Benchmark for RbAu(SO4)2 (P-1)

Volume: calculated: MACE-MPA-0 (machine-learned potential) 16.53 Å³/atom; HSE06 15.58 Å³/atom; HSE06+D3 14.32 Å³/atom; mBEEF 15.18 Å³/atom; r2SCAN 14.83 Å³/atom; LDA 13.6 Å³/atom; PBEsol 15.23 Å³/atom | experiment: 14.54 Å³/atom (diffraction)